Compound; Space group; System; Theory; Remark; Result; measured
Si2GeN4; P21/m; (010) surface, 7.4 Å film; PBE0@PBE; -; electron affinity χ 3.95 eV; -
(11-20) ferroelectric LiNbO3 surface; -; film 10.3 angstroms in thickness; HSE06@PBE; -; computed band gap Eg 5.07 eV; bulk LiNbO3 (R3c): optical gap 3.78 eV (single crystal, indirect, non-reduced crystal, optical absorption)
Mg4ZnCdO6; Pm; -; PBE0@PBE; -; computed band gap Eg 4.77 eV; -
(100) Co2Si2TiV surface; Pmn2_1; film 3.6 angstroms in thickness; MACE-MPA-0 (machine-learned potential); -; E_surf 2.33 J m-2; -
InAlPAs; R3m; (11-20) surface, 6.2 Å film; HSE06; -; computed band gap Eg 1.11 eV; -
WMoSe4; C2/m; sheet, 3 layers; LDA; -; electron affinity χ 4.32 eV; -
(11-20) CuPt-ordered AsGa2P surface; R3m; film 3.9 angstroms in thickness; LDA; doubtful: it includes the strain energy of another functional's geometry; E_surf 0.71 J m-2; -
GaInP2; R3m; Ge incorporated on the P sublattice (Ge_P) (next to 1 Ga and 3 In), 25% Ge substitution; BLYP; doubtful; "total magnetization of the cell 0.166 μ_B; highest spin magnetic moment among all atomic sites 0.062 μ_B"; -
Be5O4S; R3m; Se incorporated on the S sublattice (Se_S), 1 in every 4 substituted; PBE+D3(BJ); doubtful: it includes the strain energy of another functional's geometry; substitutional energy 2.11 eV; -
BaS2; C2/c; As incorporated on the S sublattice (As_S), 6.25% As substitution; PBE; -; computed energy gap between occupied and unoccupied states 0.149 eV; -
Ca3BN3; P4/mmm; (110) surface, 10.1 Å film; revPBE; -; electron affinity χ 1.20 eV; -
(001) TaW6 surface; C2/m; film 7.0 angstroms in thickness; PBEsol; -; average DOS within approximately ±0.2 eV of the Fermi level 0.774 states/eV per atom; -
rock-salt CTa; -; -; LDA; -; mean atomic volume 10.7 Å3/atom; volume 11.04 Å³/atom (diffraction)
rock-salt PbSe; Fm-3m; (001) surface, 18.6 Å film; PBE; -; electron affinity χ 3.67 eV; PbSe (Fm-3m): electron affinity 4.2 eV
MgO2Zn; C2/m; neutral Zn vacancy (V_Zn) (site 1 of 2), 24-atom supercell, referenced to the pure elements; r2SCAN; -; formation energy E_f 4.97 eV; -
AlAs3In2; P3m1; -; PBE; -; "a 4.266 angstrom; c 10.46 angstrom; calculated density 4.848 g cm⁻³; average nearest-neighbor distance ⟨dNN⟩ 2.574 angstrom; smallest interatomic separation 2.476 angstrom"; -
(11-20) NaNbO2 surface; P6_3/mmc; film 6.0 angstroms in thickness; PBE; -; "average nearest-neighbor distance ⟨dNN⟩ 2.088 angstrom; vertical distance between the film's topmost and bottommost nuclei 5.339 angstrom; smallest interatomic separation 1.928 angstrom"; -
LiAg2Al; Fm-3m; neutral Ag vacancy, 32-atom cell; r2SCAN; -; average DOS within approximately ±0.4 eV of the Fermi level 0.276 states/eV per atom; -
Al6AsSb5; Pm; neutral Sb vacancy (V_Sb) (site 2 of 5), 24-atom supercell; LDA; -; computed energy gap between occupied and unoccupied states 0.000 eV; -
Ge7Si3; Cm; neutral Ge vacancy (V_Ge) (site 6 of 7), 30-atom simulation cell, Si-rich chemical potentials; LDA; doubtful: it includes the strain energy of another functional's geometry; formation energy E_f 2.73 eV; -
(110) BrCs3I2 surface; P4/mmm; film 6.3 angstroms in thickness; SevenNet-0+D3(BJ) (machine-learned potential); -; E_surf 0.15 J m-2; -
chalcopyrite P2SiZn; -; neutral Si-on-Zn antisite defect (Si_Zn), 32-atom supercell, referenced to the pure elements; LDA; doubtful; formation energy E_f 1.84 eV; -
In4SSe3; P3m1; Br incorporated on the S sublattice (Br_S), 1 in every 4 substituted; PBE+D3(BJ); -; "a 4.031 angstrom; c 16.48 angstrom; ⟨d⟩ from the doped site to its 3 NNs 2.889 angstrom; change in average atomic volume 1.586 %"; -
(001) Al2Ni surface; Immm; film 4.0 angstroms in thickness; PBE; -; average DOS within approximately ±0.2 eV of the Fermi level 0.796 states/eV per atom; -